Simulation summary

Formula & Space group & Case & Theory & Remark & Result & expt. \\
\hline
BiIrS & #198 & - & PET-OMAD-S (machine-learned potential) & - & polycrystalline longitudinal sound velocity 4.413 km s⁻¹; S-wave velocity of the polycrystalline material 2.503 km s⁻¹; elastic Debye temperature θ_D 309.4 K & - \\
SrAuP & P-6m2 & Ag substituting for Au, 25% Ag & HSE03 & - & density of states within about 0.4 eV of the Fermi energy 0.171 states/eV per atom & - \\
Nb3Ge2 & #127 & (100) slab, slab thickness = 3.4 Å & HSE & - & calculated E_gap 0.0 eV & - \\
GaAg3Te4 & #121 & selenium on the tellurium site (Se_Te), 1 out of 16 & optPBE-vdW & - & density of states within about 0.4 eV of the Fermi energy 0.587 states/eV per atom & - \\
RuFe5Ti3Si2Ge & #8 & - & BEEF-vdW & - & compression modulus 222 GPa & - \\
AlZr3C2 MAX phase & - & tin on the zirconium site (Sn_Zr) (6-fold site), 1 out of 18 & DFT-LDA & doubtful: it includes the strain energy of another functional's geometry & substitutional energy 6.0 eV & - \\
AgPd14Nb & #123 & - & DFT-LDA & - & density of states within about 0.4 eV of the Fermi energy 1.140 states/eV per atom & - \\
AlInBP3 & #156 & - & r²SCAN & - & average volume per atom 19 Å³/atom & - \\
Hf4Se & - & (100)-oriented film, thickness ≈ 8 Å, Sn substituted for the outermost Hf & HSE & - & density of states within about 0.2 eV of the Fermi energy 0.633 states/eV per atom & - \\
U2SbN2 & P-3m1 & - & HSE & - & density of states within about 0.2 eV of the Fermi energy 0.363 states/eV per atom; spin polarisation near the Fermi level 76.22 %; maximum atom-resolved spin moment 1.338 μB & - \\
V2MgO4 & #141 & lead on the vanadium site (Pb_V), 1 out of 8 & GGA-PBEsol & - & density of states within about 0.4 eV of the Fermi energy 0.562 states/eV per atom; spin polarisation near the Fermi level -10.01 %; total spin moment m_s of the cell 0.551 μB; maximum atom-resolved spin moment 1.421 μB & - \\
C15 V2Ta & #227 & - & OFR2 & - & density of states within about 0.4 eV of the Fermi energy 1.383 states/eV per atom & - \\
Fe6Ga2Al & C2/m & neutral Al-on-Ga antisite, 27-atom cell & BEEF-vdW & - & density of states within about 0.4 eV of the Fermi energy 0.643 states/eV per atom; spin polarisation near the Fermi level -34.96 %; total spin moment m_s of the cell 41.25 μB; maximum atom-resolved spin moment 2.398 μB & - \\
NiPd3Fe2 & #12 & (100) slab, slab thickness = 3.9 Å & HSE & doubtful: it includes the strain energy of another functional's geometry & surface energy 1.6 J/m2 & - \\
InRu3Zr2 & #123 & neutral vacant zirconium site (Va_Zr), simulation box of 24 atoms & HSE & - & density of states within about 0.4 eV of the Fermi energy 0.424 states/eV per atom & - \\
HfAuN & R-3m & (10-11) surface, 12.1 Å film & HISS & doubtful: the cells may differ in a second way, such as a distortion that only some of them made, so their differences needn't come from the stated change & electron affinity (EA) 4.3 eV & - \\
Sc5Ge3 & Fmmm & neutral Ge vacancy (9-fold site), 32-atom cell, Ge-rich & SevenNet-l3i5 (machine-learned potential) & - & defect formation enthalpy ΔH_f 2.4 eV & - \\
In3Ti4Hf2 & #12 & neutral antisite hafnium on the titanium sublattice (Hf_Ti) (next to 1 Hf, 6 In and 5 Ti), simulation box of 27 atoms & r²SCAN+SOC & - & density of states within about 0.4 eV of the Fermi energy 0.856 states/eV per atom & - \\
AuPd6Sb2 & #12 & (010) slab, slab thickness = 6.2 Å & HSE & - & calculated E_gap 0.0 eV & - \\
4H-germanium & #194 & substitutional ruthenium impurity (Ru_Ge) (site 2 of 2), 1 out of 32 & HSE & - & calculated HOMO-LUMO gap 0.198 eV & - \\
strontium stannate & #74 & - & HISS & - & calculated largest eigenvalue gap in the neighborhood of the Fermi level 4.818 eV; calculated HOMO-LUMO gap 4.818 eV & SrSnO3 (Pnma): band gap 3.9 eV (powder, 295 K, UV-Vis-NIR reflectance) \\
AlB2-type ZrB2 & P6/mmm & Ga substituting for B, 1 in 16 & MS1 & - & density of states within about 0.4 eV of the Fermi energy 0.109 states/eV per atom & - \\
CoRu3Sc2 & #166 & nickel on the cobalt site (Ni_Co), 1 out of 4 & HSE & doubtful: it includes the strain energy of another functional's geometry & substitutional energy -0.1 eV & - \\
RhCoBaGe2 & #119 & (100) slab, slab thickness = 4.1 Å & r²SCAN & - & WF 4.4 eV & - \\
Sr2PtH6 & Cmce & neutral H interstitial, 36-atom cell & r²SCAN+rVV10 & - & calculated HOMO-LUMO gap 0.000 eV & - \\
Ga2AgRhLa & #129 & (100) slab, slab thickness = 4.3 Å & r²SCAN & - & average distance from each atom to its closest neighbor 2.576 angstrom; distance between the top and bottom atomic planes of the slab 3.049 angstrom; smallest interatomic separation 2.510 angstrom & - \\
KBH4 & P42/nmc & (100) surface, 4.6 Å film & HISS & doubtful: it includes the strain energy of another functional's geometry & surface energy 0.2 J/m2 & - \\
Ga4P2SbAs & #6 & - & BEEF-vdW & - & G_VRH 39.05 GPa; Young's modulus E in the Hill approximation 95.99 GPa; highest Γ-point phonon frequency of the simulation cell 347.7 cm-1; Ga2PSb–Ga2PAs mixing energy (Pmc21 endmembers as reference) 13.58 meV atom⁻¹; Poisson's ratio (Voigt–Reuss–Hill average) 0.229; Vickers hardness predicted by an empirical model 5.896 GPa & - \\
fcc Ir & Fm-3m & Ag substituting for Ir, 6.25% Ag & r²SCAN & - & unit cell dimension a 3.858 angstrom; average bond length at the dopant site (12 nearest neighbors) 2.770 angstrom; relative change in volume per atom 1.066 % & - \\
NbW2 & Cmmm & - & r²SCAN & - & average volume per atom 16 Å³/atom & - \\
LaLuO3 & P3m1 & (11-20) surface, 5.6 Å film & AM05 & - & calculated E_gap 3.0 eV & LaLuO3 (Pnma): optical gap 5.6 eV (at an unstated temperature, on a single crystal) \\
FeYF6 & #225 & (001) slab, slab thickness = 8.2 Å & HISS & - & electron affinity (EA) 4.9 eV & - \\